NiPdSi2 (P21/m) was studied in DFT (PBE), where its electronic density of states near the Fermi level (within about 0.2 eV) equals 0.347 states/eV per atom.
Within DFT (PBE), α-Sn (Fd-3m) (-0.8% uniaxial strain along [001]) is found to have an average volume per atom of 37 Å³ per atom. In the lab, unstrained Sn (Fd-3m) shows a volume of 34.19 Å³/atom (diffraction).
Within DFT (PBEsol), Mg3AsH3 (Pm-3m) (remark: without LO-TO splitting) is found to have a highest phonon wavenumber at q = 0 (without LO–TO splitting) of 601 cm^-1.
Al2LuYO6 (P-3m1) (ε_biax = +1% in the (10-10) plane) was studied in MACE-MPA-0 (machine-learned potential), where its strain-induced change in total energy equals 1.888 meV atom⁻¹ and its average in-plane stress (tensile positive) equals 2.568 GPa.